Calculated properties

## CdZn3O4 in Cm, No. 8
LDA results
remark: doubtful: the gap is so narrow that the bands may be inverted
reciprocal of the direction-averaged inverse hole effective mass: 0.218 m_0

## Te2Se in R3m, -1.2% biaxial strain in the (0001) plane
rev-vdW-DF2 results
calculated direct gap E_g,dir: 0.630 eV

## CaCu6Ga2 in P4/mmm, No. 123
PBEsol results
V/N: 14.6 A^3/atom

## SrNbF6 in Fm-3m, No. 225
LDA results
density of electronic states g(E) within roughly 0.2 eV on either side of the Fermi level: 1.646 states/eV per atom

## HfZrSeO5 in Pm, No. 6, uniaxial strain ε = -1.5% along [010]
HSE06+D3 results
V/N: 13.3 A^3/atom

## Nb2RuIrO8 in Imm2
r2SCAN results
magnetic moment: 0.08 μB per atom

## Mo2V2C3 in R3m, No. 160
PBEsol results
density of electronic states g(E) within roughly 0.2 eV on either side of the Fermi level: 0.572 states/eV per atom

## VHfCN in R3m, No. 160
PBEsol results
ΔE_f: -1.15 eV atom⁻¹

## distrontium iridium tetroxide in I4/mmm, No. 139
BLYP results
remark: doubtful: it includes the strain energy of another functional's geometry
ΔE_f: -2.06 eV atom⁻¹

## CrSiO3 in Pmma, No. 51, up-up-down magnetic order
LDA results
remark: doubtful: it relaxed to a cell whose proportions differ from the given one's by over 8%
largest atomic spin magnetic moment: 3.498 μ_B
energy relative to the ferromagnetically initialized state: -98.48 meV per Cr atom

## 3R-MoS2 in R3m
r2SCAN+rVV10 results
reciprocal of the direction-averaged inverse hole effective mass: 0.767 m_0
measured: MoS2 (2H, P63/mmc): hole mass = 0.8 m_e (in the basal plane, 20 K, ARPES)

## Ti4TaCrB4 in P3m1, No. 156, in the Ti4TaCrC4 lattice
HISS results
calculated E_g: 0.00 eV